PbZnSnSe4 in I-4, -2% uniaxial deformation along [001] by HSE06@PBE → computed band gap 1.10 eV
Ni2PtPd in I4/mmm by PW91 → DOS near EF (about ±0.2 eV) 1.495 states/eV per atom, mean carrier speed at the Fermi energy 2.566 10⁵ m/s, spin polarization near EF -65.67 %, maximum local spin moment 0.781 μ_B
ZrSnSe4, ultrathin sheet, uniaxial strain of +2% in the sheet plane, transverse to the shortest primitive vector by optB88-vdW → work function 6.24 eV
CsRbTiCl6 in F-43m by HSE → computed lowest direct bandgap 3.611 eV
colquiriite-type LiCaVF6 by PBE+U → maximum local spin moment 1.856 μ_B
LiNbO3 in R3m by LDA → average volume per atom 12.0 Å³/atom [measured: LiNbO3 (R3c): volume = 10.62 Å³/atom (293 K, diffraction)]
NiPt in R-3m by revPBE → total magnetic moment per atom 0.53 μ_B/atom [measured: NiPt (disordered, Fm-3m): saturation moment per atom = 0.25 μB (disordered, vibrating sample magnetometer)]
AgInAu2Sn in P3m1, under 6 GPa pressure by revPBE → average volume per atom 21.7 Å³/atom
alpha-BFO, +0.75% equibiaxial strain in (0001) by r²SCAN → total magnetic moment per atom 0.00 μ_B/atom [measured: BiFeO3 (perovskite): saturation moment per atom = 0.01 μB (in a saturating field, 5 K, weak ferromagnetism of canted antiferromagnet, epitaxial film, SQUID magnetometry)]
InBN2 in Pmm2 by SevenNet-l3i5 (machine-learned potential) (remark: doubtful: it includes the strain energy of another functional's geometry) → ΔHf -0.01 eV/atom
BaSrHf2O6 in P4/mmm, +3% equibiaxial strain in (001) by GGA-PBEsol → strain component in the direction normal to (001) -1.221 %
PbSi5C6 in P3m1 by GGA-PBEsol → ρ 5.055 g/cm³, ⟨dNN⟩ 1.903 angstrom, a-axis lattice constant 3.177 angstrom, c-axis length 15.77 angstrom, average Pb-site bond length (4 nearest neighbors) 2.161 angstrom
TiSi3O8 in P-6m2, P-6m2 order with 30% unlike pairs by rigid-ion Morse (force field) → E − E(P3m1 order, 50% unlike pairs) -1.841 meV/atom
AlBNP in P3m1, -1% equibiaxial strain in (0001) by GW (G0W0 from PBE) → computed lowest direct bandgap 2.281 eV
Ta4WTi2C7 in Cm by r²SCAN → ΔHf -0.74 eV/atom
LiTl2Bi3Se6 in C2/m by GGA-PBE → ΔHf -0.51 eV/atom
InGa7P8 in P3m1, +3% biaxial strain in the (0001) plane by LDA → strain component in the direction normal to (0001) -1.115 %
vanadium ditelluride, ultrathin sheet, lattice parameters set to TaTe2 values by GGA-PBE → lowest zone-center optical phonon frequency (negative if imaginary) 96.63 cm^-1
Sr2HfNbO6 in I4/m, -0.75% equibiaxial strain in (100) by PET-OMat-S (machine-learned potential) → strain energy 1.427 meV/atom, ⟨σ∥⟩ (tension positive) -2.202 GPa
WMoN2 in P3m1, +1.5% biaxial strain in the (11-20) plane by GGA-PBE → average volume per atom 12.0 Å³/atom
RePt3S6Se2 in P2/m by LDA (VWN) → DOS near EF (about ±0.4 eV) 0.480 states/eV per atom, spin polarization near EF 0.70 %, maximum local spin moment 0.449 μ_B
α-Bi2SeO5, +0.8% equibiaxial strain in (001) by PBE+D3(BJ) → longest Se bond length in the first coordination shell 1.749 angstrom, strain component in the direction normal to (001) -0.426 %
PtAgCu2 in R-3m, -1.6% uniaxial deformation along [0001] by GGA-PBE → DOS near EF (about ±0.2 eV) 0.377 states/eV per atom, longitudinal stress in uniaxial tension (+) or compression (−) -3.093 GPa
Y2AlBN4 in Cm by rev-vdW-DF2 → computed band gap 1.76 eV